| formula | symmetry | system | functional | remark | result | observed |
|---|---|---|---|---|---|---|
| CdZnS2 | Cm | (010) facet, thickness t = 9.8 Å | PBEsol | - | electron affinity (EA) 4.1 eV | - |
| W | Pm-3n | - | CHGNet 0.3.0 (machine-learned potential) | - | mean atomic volume 17 Å^3/atom | volume = 16.42 Å³/atom (diffraction) |
| TiNi4Cu3 | Fmmm | - | r2SCAN | - | unit-cell parameter a 5.170 Å; lattice parameter b 5.173 Å; lattice parameter c 13.55 Å | - |
| CoNi2Sn4 | R-3m | aluminum-for-nickel substitution, 25% Al-doped | rev-vdW-DF2 | - | electronic density of states near the Fermi level (within about 0.4 eV) 0.555 states/eV per atom | - |
| TiClI2 | Cmcm | neutral vacancy on the iodine sublattice, supercell size: 32 atoms | r2SCAN+D3(BJ)-ATM | - | net spin magnetization integrated over the cell 9 μ_B; largest atomic spin magnetic moment 1.072 μ_B | - |
| Ga2NAs | R3m | (11-20) surface, 3.6 Å film | PET-OMAD-S (machine-learned potential) | - | surface energy γ 0.3 J/m2 | - |
| NbW3Mo6 | P21/m | - | PBEsol | - | Debye temperature from elastic constants 418.2 K | - |
| L12 CrPd3 | - | - | PBEsol | - | electronic density of states near the Fermi level (within about 0.4 eV) 1.144 states/eV per atom; largest atomic spin magnetic moment 3.024 μ_B | - |
| Y3MnAl3Ge2 | P-62m | - | LDA | - | mean atomic volume 18 Å^3/atom | - |
| L12-ordered Au3Cu | - | silver-for-gold substitution, substitution level 1/24 | r2SCAN+D3(BJ)-ATM+SOC | - | electronic density of states near the Fermi level (within about 0.4 eV) 0.294 states/eV per atom | - |
| W3B2 | P4/mbm | neutral vacancy on the boron sublattice, supercell size: 30 atoms, chemical potential limit: W-rich | MS0 | doubtful: it includes the strain energy of another functional's geometry | formation enthalpy 0.4 eV | - |
| Hf3ZrMn2 | P4/mmm | neutral Hf interstitial, 24-atom cell | HISS | - | electronic density of states near the Fermi level (within about 0.4 eV) 0.507 states/eV per atom | - |
| Ti3MoS4Se2Te2 | Cm | - | HSEsol | - | largest atomic spin magnetic moment 1.085 μ_B | - |
| BiSeBr | - | neutral vacancy on the selenium sublattice in a sheet, supercell size: 36 atoms | mBEEF | doubtful | electron affinity (EA) 5.0 eV | - |
| PuRu | Pm-3m | (110) facet, thickness t = 9.4 Å | PBEsol+SOC | doubtful | surface energy γ 1.4 J/m2 | - |
| Pt4AuZn10 | C2/m | neutral gold on the platinum site (site 1 of 2), vs. pure elements, 45 atoms/cell | HSE06 | doubtful: it includes the strain energy of another functional's geometry | formation enthalpy 0.9 eV | - |
| AuSi7C8 | P1 | middle pair | N12 | - | energy change ΔE on forming the pair from isolated defects -0.479 eV | - |
| Ba3Y4O9 | R3 | - | r2SCAN | - | unit-cell parameter a 6.096 Å; lattice parameter c 25.44 Å | a = 6.11, c = 25.187 Å (293 K, X-ray and neutron powder diffraction) |
| β-V2O5 | - | - | HSE06+D3 | - | theoretical energy band gap 3.0 eV | V2O5 (orthorhombic Pmmn): optical gap = 2.08 eV (powder, 300 K, UV-vis diffuse reflectance) |
| inverse Heusler Mn2CoGa | F-43m | In substituting for Mn (next to 4 Co and 4 Mn), 1 in 16 | PET-OMat-S (machine-learned potential) | - | substitution energy 1.6 eV | - |
| Ru3Ga | P63/mmc | - | r2SCAN | doubtful: the cell is unstable against strain in DFT | elastic stiffness c11 255.7 GPa; elastic stiffness c12 332.7 GPa; elastic stiffness c13 201.5 GPa; elastic stiffness c33 423.1 GPa; elastic stiffness c44 34.51 GPa | - |
| Hf3Ta2NbC6 | P-1 | boron-for-carbon substitution (next to 3 Hf, 2 Nb and 1 Ta), substitution level 1/12 | HSE06 | - | substitution energy 0.5 eV | - |
| CaLaAl2Si2 | P-3m1 | neutral vacancy on the calcium sublattice, supercell size: 24 atoms | vdW-DF-cx | - | electronic density of states near the Fermi level (within about 0.4 eV) 0.451 states/eV per atom | - |
| Ti2Pd2InGa | P-6m2 | - | r2SCAN | - | unit-cell parameter a 4.534 Å; lattice parameter c 5.459 Å | - |